First-principles data

## Sr<sub>3</sub>Cu<sub>2</sub>Sn<sub>7</sub> (P2/m, No. 10), neutral vacancy on the copper sublattice, 24-atom cell, from the pure elements
r²SCAN results
ΔE<sub>f</sub>: 0.3 eV

## Sr<sub>3</sub>PdP<sub>4</sub> (Immm, No. 71)
r²SCAN results
average DOS within approximately ±0.4 eV of the Fermi level: 0.258 states/eV per atom

## Zr<sub>8</sub>NO<sub>3</sub> (C2/m, No. 12), neutral oxygen self-interstitial, 36-atom cell, from the pure elements
r²SCAN results
ΔE<sub>f</sub>: -5.1 eV

## Cd<sub>5</sub>Zn<sub>3</sub>Se<sub>6</sub>Te<sub>2</sub> (R3m, No. 160), indium on the zinc site (site 1 of 3), 1 in 9
r²SCAN results
cell length a: 4.306 Å
unit-cell edge length c: 84.90 Å
average bond length at the dopant site (4 nearest neighbors): 2.813 Å
relative change in mean atomic volume: 1.557 %

## ZrSSe (Pm, No. 6), tantalum on the zirconium site (next to 4 S and 2 Se), 1 in 8
rVV10 results
remark: doubtful: the moment doesn't fit the electron count, so bands are partly filled on this k-mesh
total spin moment m<sub>s</sub> of the cell: 0.629 μ_B
largest single-site spin moment (m<sub>max</sub>): 0.204 μ_B

## monoclinic Ga<sub>2</sub>S<sub>3</sub>, manganese on the gallium site (site 1 of 2), 1 in 24
GAM results
remark: doubtful: it includes the strain energy of another functional's geometry
substitution energy E<sub>sub</sub>: 0.9 eV

## YCuSi (P6<sub>3</sub>/mmc, No. 194)
GGA-PBEsol results
volume: 18 A^3/atom
experiment: volume 18.49 Å³/atom (diffraction)

## WPtAu (100) surface (P4/nmm, No. 129), 5.5 Å film
r2SCAN+SOC results
average DOS within approximately ±0.2 eV of the Fermi level: 0.664 states/eV per atom

## ScFe<sub>6</sub>Ge<sub>4</sub> (0001) surface (R-3m, No. 166), 6.5 Å film
vdW-DF2 results
remark: not the ground state
workfunction: 5.2 eV

## CdCuSi<sub>2</sub>P<sub>4</sub> (I-4, No. 82)
r2SCAN+D3(BJ) results
volume: 19 A^3/atom

## HfSnS<sub>4</sub> (C2/m, No. 12), neutral hafnium self-interstitial, 36-atom cell
r2SCAN+D3(BJ) results
max. displacement of host atoms: 0.254 Å

## BeTl<sub>2</sub>SiTe<sub>4</sub>, (100) surface slab, about 8 Å thick (on the ordered crystal's own axes)
HSE06 results
E<sub>vac</sub> − E<sub>VBM</sub>: 5.7 eV

## FeRh5Ga4 (P4/mmm), (110) surface, 4.2 Å film
HSE06 results
magnetic moment: 0.5 Bohr magnetons per atom

## BaMgS<sub>2</sub> (001) surface (Pnma, No. 62), 13.8 Å film
r2SCAN+rVV10 results
remark: doubtful: the cell's symmetry or starting geometry may have kept it from a lower structure
E<sub>vac</sub> − E<sub>VBM</sub>: 5.8 eV

## FePt<sub>6</sub>Cu (P4/mmm, No. 123), zinc on the iron site, 1 in 4
r²SCAN results
cell length a: 3.880 Å
unit-cell edge length c: 7.729 Å
average bond length at the dopant site (12 nearest neighbors): 2.747 Å
relative change in mean atomic volume: 0.050 %

## WSiO4 (I-4m2)
r²SCAN results
volume: 11 A^3/atom